| crystal | symmetry | system | method | average volume per atom [Å³ per atom] | expt. |
|---|---|---|---|---|---|
| Hf3Al | P63/mmc, hexagonal | - | DFT (r2SCAN) | 20.3 | - |
| holmium nickelate perovskite | Pnma, orthorhombic | - | DFT (r2SCAN) | 10.4 | volume 10.60 Å³/atom (diffraction) |
| Mg14CdBi | P-6m2, hexagonal | - | DFT (r2SCAN) | 22.7 | - |
| scheelite-type silver pertechnetate | - | - | hybrid DFT (HSE06) | 14.6 | volume 13.84 Å³/atom (100 K, diffraction) |
| diamond cubic silicon | Fd-3m, cubic | - | hybrid DFT (HSE06) | 20.1 | volume 20.02 Å³/atom (diffraction) |
| potassium hydroxide | P21/c, monoclinic | - | optB86b-vdW | 13.5 | volume 14.04 Å³/atom (diffraction) |
| CaTb2S4 | Fd-3m, cubic | - | DFT (r2SCAN) | 27.3 | - |
| bismuth monotelluride | Fm-3m, cubic | - | r2SCAN+rVV10 | 33.2 | volume 33.85 Å³/atom (diffraction) |
| Be5Te3Se2 | I-4m2 | - | r2SCAN+rVV10 | 20.2 | - |
| lanthanum indate | P63cm, hexagonal | - | DFT (r2SCAN) | 15.7 | LaInO3 (Pnma): volume 13.97 Å³/atom (295 K, diffraction) |
| FeSn4 | P4/mmm, tetragonal | nonmagnetic calculation | DFT (r2SCAN) | 22.7 | - |
| Sc2HgN | Cmcm, orthorhombic | - | DFT (r2SCAN) | 16.3 | - |
| SrMn4O8 | C2/m, monoclinic | - | DFT (r2SCAN) | 13.7 | - |
| AcCu2Al5 | Immm, orthorhombic | - | DFT (r2SCAN) | 18.2 | - |
| DyRuB2 | Pnma | - | DFT (r2SCAN) | 12.3 | - |
| YTOS | I4/mmm, tetragonal | - | DFT (r2SCAN) | 14.8 | - |